First-principles data

Within DFT (PBEsol), CuGeP2 (Pmm2) is found to have a volume per atom of 18.4 A^3/atom. In4CoRu3La2 (P-4m2) was studied in r2SCAN meta-GGA, where its volume per atom equals 22.0 A^3/atom. Ti3HfN2 (P4mm) was studied in PET-OMat-S (machine-learned potential), where its volume per atom equals 13.2 A^3/atom. Within DFT-LDA, AlCoNbLi (F-43m) (uniaxial [110] strain of -2.4%) is found to have a volume per atom of 12.3 A^3/atom. Within DFT-LDA, AuSi4Sb2 (C2/m) is found to have a volume per atom of 20.7 A^3/atom. GaSc6Si (P-6m2) was studied in DFT (PBEsol), where its volume per atom equals 19.7 A^3/atom. VSc4P5 (Immm) was studied in DFT (PBEsol), where its volume per atom equals 17.1 A^3/atom. NiHfSi2 (Cmcm) was studied in DFT (PBEsol), where its volume per atom equals 14.1 A^3/atom. Within r2SCAN meta-GGA, Rb3ReO4 (Imm2) (+2.4% uniaxial strain along [001]) is found to have a volume per atom of 22.4 A^3/atom. Mn2B (I4/mcm) (+1.5% biaxial strain in the (001) plane) was studied in DFT (PBEsol), where its volume per atom equals 8.7 A^3/atom. Experimentally, unstrained Mn2B (I4/mcm) has a volume of 9.29 Å³/atom (diffraction). LiNbO3-type magnesium titanate (+2% equibiaxial strain in (0001)) was studied in r2SCAN meta-GGA, where its volume per atom equals 10.5 A^3/atom. In experiments on unstrained MgTiO3 (R-3), the volume is 10.25 Å³/atom (diffraction). Within DFT (PBEsol), GaInPAs (Pmm2) is found to have a volume per atom of 24.0 A^3/atom. KGaTe2 (I-42d) was studied in DFT (PBEsol), where its volume per atom equals 35.2 A^3/atom. Au2CdGeS4 (Pmn21) was studied in DFT (PBEsol), where its volume per atom equals 22.1 A^3/atom. gallium niobate (GaNbO4) (C2/m) (uniaxial [100] strain of -0.75%) was studied in HSE06 hybrid DFT, where its volume per atom equals 12.4 A^3/atom. Measurements on unstrained GaNbO4 (C2) find a volume of 12.59 Å³/atom (diffraction). Ga2ZnCo9 (P4/mmm) was studied in DFT (PBEsol), where its volume per atom equals 11.0 A^3/atom.